Simulation summary

Q: What does DFT-PBE give for Zr4Fe6CoSi6 in Im-3m?
A: The volume is 14 Å³/atom.

Q: What does PET-OMAD-S (machine-learned potential) give for GeSi3 in Pmma?
A: The volume is 21 Å³/atom.

Measurements on unstrained SiC (P3m1) find a volume of 10.33 Å³/atom (diffraction).
Q: What does DFT-PBE give for 21R-SiC (uniaxial strain ∥ [0001]: +0.75%)?
A: The volume is 11 Å³/atom.

Task: estimate the DFT-PBEsol result for Zr4AlPb in P-6m2, #187.
Answer: volume 21 Å³/atom

Q: What does PET-OMat-S (machine-learned potential) give for WRuIr2O8 in Cmmm?
A: The volume is 11 Å³/atom.

Q: What does PET-OMat-S (machine-learned potential) give for TiSi6C7 in R3m, #160 (uniaxial strain ∥ [0001]: -1.5%)?
A: The volume is 11 Å³/atom.

In experiments on Sr2InTaO6 (C2/m), the volume is 13.61 Å³/atom (diffraction).
Task: estimate the DFT (LDA) result for Sr2InTaO6 in C2/m, #12.
Answer: volume 13 Å³/atom

Task: estimate the DFT-r2SCAN result for ZnCdSSe in Pm, #6 (uniaxial strain ∥ [010]: +2%).
Answer: volume 24 Å³/atom

Task: estimate the rev-vdW-DF2 result for In2PI in P-6m2, #187 (external pressure of 1 GPa).
Answer: volume 35 Å³/atom

Task: estimate the PBE+D3(BJ) result for Sn2Ge5Si in Pm, #6 (uniaxial strain ∥ [100]: +1.5%).
Answer: volume 26 Å³/atom

Task: estimate the PBE+D3(BJ) result for Ga2TeSe in R3m, #160.
Answer: volume 27 Å³/atom

Task: estimate the MACE-MPA-0 (machine-learned potential) result for InGa2N2As in P3m1, #156.
Answer: volume 17 Å³/atom